YNi4Pd (F-43m) by DFT-r2SCAN -> average nickel spin moment with its induced spin polarisation included 0.48 Bohr magnetons
Mn2Fe3W(PO4)6 (R3) by r2SCAN+U -> logarithmic derivative of the magnetic moment with respect to volume 0.10, bulk modulus of elasticity 138 GPa
Ni5Pt2Cu (I4/mmm) by DFT-r2SCAN -> ratio of absorption cross-section to particle volume for a small sphere suspended in water at wavelengths of 400 to 700 nm 15 μm²/μm³, ratio of absorption cross-section to particle volume for a small sphere suspended in water at wavelengths of 700 to 1350 nm 3.0 μm²/μm³
BiB2O4F (P3_2) by GW (G0W0@r2SCAN) -> computed bandgap energy 6.93 eV [measured: band gap 4.43 eV (powder, 295 K, UV-Vis diffuse reflectance)]
Sr2FeN2 (C2/m) by DFT-r2SCAN -> m_h* (∥ a) 1.0 m_e, m_h* (∥ b) 3.6 m_e, hole effective mass perpendicular to the ab plane 32 m_e
AgPd4Se8 (F-43m) by DFT-r2SCAN -> N(E_F) 0.45 per eV per atom
Rb2InNpO6 (Fm-3m) by DFT-r2SCAN -> density of states effective mass for electrons 48 m_e, conduction band effective density of states N_c at 300 K 8.4e+21 per cm³, E_CB2 − E_CB1 0.86 eV, hole eff. mass 2.5 m_e, hole DOS effective mass 17 m_e, effective valence band density of states (300 K) 1.7e+21 per cm³
KAgCmTe3 (Cmcm) by r2SCAN+rVV10 -> Ag 4d contribution to N(E_F) in states per eV per Ag atom 0.26, Cm 6d partial density of states at the Fermi level per eV per Cm atom 0.16, Cm 5f partial density of states at the Fermi level per eV per Cm atom 0.15, Te 5s contribution to N(E_F) in states per eV per Te atom 0.006, Te 5p contribution to N(E_F) in states per eV per Te atom 0.92
AgCrTiSe4 (Ima2) by DFT-HSE06 -> computed bandgap energy 0.57 eV
CaPd4 (I4/m) by DFT-r2SCAN -> ε′(633 nm) -2.1, imaginary part of the relative permittivity at 633 nm 19
Mg3RhPt2In3 (P-62m) by DFT-r2SCAN -> interband contribution to ε_2 at 0.5 eV 89, interband contribution to ε_2 at 0.75 eV 44, interband contribution to ε_2 at 1 eV 35, interband contribution to ε_2 at 1.25 eV 35, interband contribution to ε_2 at 1.5 eV 27, interband contribution to ε_2 at 2 eV 13
NpS2Br2 (C2/m) by r2SCAN+rVV10 -> energy above the hull (EAH) 33 meV atom⁻¹, cohesive energy 4.19 eV atom⁻¹, density 5.21 g cm⁻³, energy of formation including the spin-orbit interaction -1.372 eV atom⁻¹